Computed values

1. O4PYb in I4_1/amd: PBE+D3 E_f -2.78 eV/atom [lab value: formation enthalpy -1937 kJ/mol, or -3.346 eV/atom (powder, 298 K, oxide-melt drop solution calorimetry)]